First-principles data

Within r²SCAN, Cs₂HgSnTe₄ (I4̄2m) is found to have a net magnetic moment μ of 0.00 μB/atom. Co<sub>2</sub>F<sub>6</sub>K (Cm) was studied in r2SCAN+U, where its net magnetic moment μ equals 0.11 μB/atom. AgBi<sub>4</sub>Mn<sub>4</sub>Na<sub>3</sub> (I4mm) was studied in r2SCAN+rVV10, where its cell volume per atom equals 25.1 Å³/atom. Within r²SCAN, thiospinel CuS<sub>4</sub>Ti<sub>2</sub> (Fd-3m) is found to have a cell volume per atom of 17.8 Å³/atom. Measurements on it find a volume of 17.89 Å³/atom (293 K, diffraction). F<sub>7</sub>Mg<sub>2</sub>Y (P-31m) was studied in r²SCAN, where its G equals 46 GPa and its Young's modulus equals 121 GPa. Within GGA-PBE, Gd<sub>2</sub>Pd<sub>3</sub>RhSn<sub>2</sub> (R3m) is found to have a net magnetic moment μ of 0.00 μB/atom. K<sub>5</sub>O<sub>3</sub>Rb (P4/nmm) was studied in r²SCAN, where its cell volume per atom equals 21.7 Å³/atom. ferruccite (BF<sub>4</sub>Na) was studied in r2SCAN0, where its enthalpy of formation equals -3.27 eV atom⁻¹. Experiment gives it a formation enthalpy of -1845 kJ/mol (298 K, Kubaschewski's thermochemical tables). Within HSE, Mn<sub>3</sub>Ni<sub>2</sub>O<sub>8</sub> (C2/m) is found to have an enthalpy of formation of -1.61 eV atom⁻¹. Within GGA-PBE, BeAl2SeS3 (Ima2) is found to have a volumetric mass density of 3.24 g/cm3, a signed distance to the hull of all other phases (positive above) of 49 meV per atom and a cohesive energy per atom of 4.17 eV atom⁻¹. O3-NaO<sub>2</sub>Rh (R-3m) was studied in r²SCAN, where its volumetric mass density equals 6.10 g/cm3, its signed distance to the hull of all other phases (positive above) equals -79 meV per atom and its cohesive energy per atom equals 4.40 eV atom⁻¹. Within HSE, tetradymite-type Bi2Te2Se (R-3m) is found to have a computed E<sub>gap</sub> of 0.76 eV. Experimentally, it has a band gap of 0.3 eV (kawazulite, rhombohedral tetradymite-type, single crystal, 295 K, infrared reflectance with Kramers-Kronig analysis). CoAlSi (I4/mmm) was studied in r²SCAN, where its bulk modulus equals 155 GPa. Within rev-vdW-DF2, CsI<sub>3</sub>Sr (Cmcm) is found to have an enthalpy of formation of -1.71 eV atom⁻¹. Within r²SCAN, AlCs<sub>2</sub>GdO<sub>4</sub> (I-4) is found to have a cell volume per atom of 20.5 Å³/atom. B<sub>2</sub>C<sub>2</sub>Mg (Imm2) was studied in r²SCAN, where its G equals 110.2 GPa and its Young's modulus equals 269 GPa. LuSe<sub>2</sub>Tl (R-3m) (start: r²SCAN) was studied in G₀W₀@r2SCAN, where its G0W0-corrected r2SCAN minimum direct band gap equals 2.95 eV and its difference between the direct and fundamental band gaps (G0W0 from r2SCAN) equals 1.07 eV. Within r²SCAN, Sb<sub>3</sub>Sn (P-4m2) is found to have a cell volume per atom of 28.9 Å³/atom. Within r2SCAN+U, As<sub>2</sub>F<sub>7</sub>Mn<sub>2</sub>Y<sub>3</sub> (Immm) is found to have an enthalpy of formation of -3.14 eV atom⁻¹. RbOH·H<sub>2</sub>O (Cmc2<sub>1</sub>) was studied in r²SCAN, where its volumetric mass density equals 2.91 g/cm3, its signed distance to the hull of all other phases (positive above) equals -24 meV per atom and its cohesive energy per atom equals 3.53 eV atom⁻¹. Within r2SCAN+rVV10, B<sub>2</sub>CaO<sub>6</sub>Ti (R-3) is found to have a computed E<sub>gap</sub> of 3.59 eV. Within GGA-PBE, Ni2In-type GaMnNi is found to have a largest atom-resolved magnetic moment of 3.02 μ_B, a saturation magnetisation μ_0M_s of 0.99 T, an abs((N_↑ − N_↓)/(N_↑ + N_↓)) at E<sub>F</sub> of 37 % and a lowest energy among non-FM spin configurations, referenced to FM of 14 meV per magnetic atom. Within r²SCAN, F<sub>6</sub>LiScSr (P-31c) is found to have an ε<sub>elec</sub> from r2SCAN of 2.12. Within HSE, CaO<sub>12</sub>P<sub>4</sub>Sr (C2) is found to have a net magnetic moment μ of 0.00 μB/atom.